When a 2D sheet of ordered Sb2Se1.5Te1.5 is calculated with DFT-LDA (remark: doubtful), the EA is 4.5 eV.
When marcasite-type RuAs2 is calculated with hybrid DFT (HSE06), the calculated E_gap is 1.0 eV. Experiment gives it a band gap of 0.8 eV (powder, 300 K, optical reflectance).
When a neutral Si vacancy (V_Si) in LiRh2Si2 in P4/mbm (supercell of 30 atoms) is calculated with DFT-LDA, the mean density of states in a window of roughly ±0.4 eV centred on EF is 0.259 states/eV per atom.
We ran SevenNet-l3i5 (machine-learned potential) on the (100) surface of SnSiO4 in Pmn21 (7.4 Å film) and found that its γ_surf is 1.3 J m⁻².
We ran PBE0@PBE on InGa2AlP2As2 in Pm and found that its calculated E_gap is 2.0 eV.
When AlB2-type HfB2 in P6/mmm is calculated with PET-OMat-S (machine-learned potential), the volume is 10 Å³/atom. Measurements on it find a volume of 9.90 Å³/atom (diffraction).
We ran SevenNet-l3i5 (machine-learned potential) on a Sn-on-Zr substitution (Sn_Zr) in HfZrSi2S2 in P4mm (site fraction 1/4) and found that its substitutional energy is 4.1 eV.
When the (110) surface of Fe2CoNi in P4/mmm (6.2 Å film) is calculated with DFT (PBE), the average distance from each atom to its closest neighbor is 2.410 angstrom, the slab thickness between the outermost nuclei is 4.190 angstrom and the shortest interatomic contact is 2.352 angstrom.
When a 2D sheet of Fe2PCl in P4mm (number of layers: 2) is calculated with DFT-LDA (remark: doubtful), the vacuum work function is 3.9 eV.
We ran DFT (r2SCAN) on a neutral Zr vacancy in Hf2ZrCN2 in P-3m1 (24-atom cell) and found that its mean density of states in a window of roughly ±0.4 eV centred on EF is 0.167 states/eV per atom.
When AlTaO4(0 0 1) surface in C2/m (12.3 Å thick) is calculated with DFT-LDA, the ionisation energy is 7.2 eV.
We ran DFT (r2SCAN) on ordered InAs0.75Sb0.25 in P-43m and found that its bulk modulus K is 53 GPa.
We ran DFT (PBE) on Pt2Pd3(1 0 0) surface in C2/m (4.0 Å thick) and found that its vacuum work function is 5.1 eV.
When a B-on-Ga substitution (B_Ga) in ordered Ga0.5Al0.5N in P3m1 (site fraction 1/9) is calculated with DFT (PBE), the substitutional energy is 0.1 eV.
When W2Co2BP in Pmn21 is calculated with DFT (PBE) (remark: doubtful: it includes the strain energy of another functional's geometry), the formation energy is -0.4 eV per atom.
We ran DFT (PBEsol) on CuAl3(0 1 0) surface in C2/m (5.6 Å thick) (remark: doubtful) and found that its mean density of states in a window of roughly ±0.2 eV centred on EF is 0.401 states/eV per atom.